First-principles data

| crystal | space group | case | method | remark | result | observed |
|---|---|---|---|---|---|---|
| Pd | Fm-3m | - | GGA-PBE | - | volume 15.3 Å³/atom | volume 14.75 Å³/atom (diffraction) |
| smithsonite (ZnCO₃) | - | - | GGA-PBEsol | - | hole mass (harmonic mean over directions) 1.584 m_e | - |
| Cu₂TlSe₂ | I4/mmm | - | GGA-PBEsol | - | volume 20.2 Å³/atom | - |
| B2 NiGa | - | in the unit cell of NiAl | r2SCAN meta-GGA | doubtful | bulk modulus 191 GPa | - |
| CrB-type VB | - | biaxially strained by +0.75% in the (001) plane | WC | - | density of states within about 0.2 eV of the Fermi level 0.312 states/eV per atom; mean Fermi velocity 3.859 10⁵ m/s | - |
| Mg4SnO5 | R-3m | on the lattice of Mg4ZnO5 | GGA-PBE | - | hole mass (harmonic mean over directions) 1.330 m_e | - |
| CaGa₂C₂ | P2/m | - | r2SCAN+rVV10 | - | volume 14.5 Å³/atom | - |
| WMoS4 | - | sheet, +3.2% uniaxial strain along a shortest lattice vector, other dimensions held | GGA-PBEsol | - | energy relative to the unstrained cell 12.38 meV/atom; uniaxial stress, positive in tension 4.169 N/m | - |
| Li2TaNbO6 | R3 | +1.5% biaxial strain in the (11-20) plane | GGA-PBEsol | - | hole mass (harmonic mean over directions) 1.868 m_e; energy relative to the unstrained cell 3.462 meV/atom; mean in-plane stress, positive in tension 3.816 GPa | - |
| NaBiTi₂O₆ | P4mm | P = 2 GPa | DFT-LDA | doubtful | hole mass (harmonic mean over directions) 1.538 m_e | - |
| BiAlO₃ | Pmm2 | P = 6 GPa | GGA-PBE | - | volume 11.9 Å³/atom | - |
| InAlO3 | P63/mmc | -1% biaxial strain in the (10-10) plane | DFT-LDA | - | volume 10.6 Å³/atom | - |
| β-Ni₃Sb | - | - | PET-OMat-S (machine-learned potential) | - | volume 12.9 Å³/atom | Ni3Sb (Pmmn): volume 13.02 Å³/atom (diffraction) |
| trigonal Te | - | - | GGA-PBEsol | - | lattice constant a 4.297 Å; lattice constant c 5.951 Å; density 6.680 g/cm³; mean distance to the nearest neighbour 2.903 Å; shortest distance from Te to its first shell of neighbours 2.903 Å; longest distance from Te to its first shell of neighbours 2.903 Å | a = 4.45, c = 5.91 Å (298 K), density 6.25 g/cm³ (hexagonal chains, 298 K) |
| Pb₂ZrHfO₆ | R3m | uniaxial strain ∥ [0001]: +0.8% | GGA-PBE | - | volume 14.9 Å³/atom | - |
| IrRuNiAl₃ | P3m1 | - | MACE-MPA-0 (machine-learned potential) | - | formation energy -0.77 eV/atom | - |
| In₈P₅As₃ | Pm | - | GFN1-xTB (tight binding) | - | volume 27.1 Å³/atom | - |
| Ti₃SiO₈ | Cmmm | - | GFN1-xTB (tight binding) | - | volume 8.9 Å³/atom | - |
| VP₂O₇ | P2₁ | - | PBEsol+U | - | net magnetic moment 0.10 μB/atom | - |
| Sr₂ZrTiO₆ | Amm2 | space group Cm before optimization | r2SCAN meta-GGA | - | volume 13.3 Å³/atom | - |
| Eu₃VB₇ | Cmcm | - | PBE+U | - | lattice constant a 3.455 Å; lattice constant b 16.77 Å; lattice constant c 9.751 Å | - |
| HfTi₂NiSi₄ | Pm | uniaxial strain ∥ [001]: -1% | GGA-PBEsol | - | volume 14.4 Å³/atom | - |
| TaWSe4 | P-6m2 | - | SCAN | - | density of states within about 0.2 eV of the Fermi level 0.415 states/eV per atom | - |
| Ta₃TiP₄ | Pm3̄m | - | GGA-PBEsol | - | density of states within about 0.2 eV of the Fermi level 0.713 states/eV per atom | - |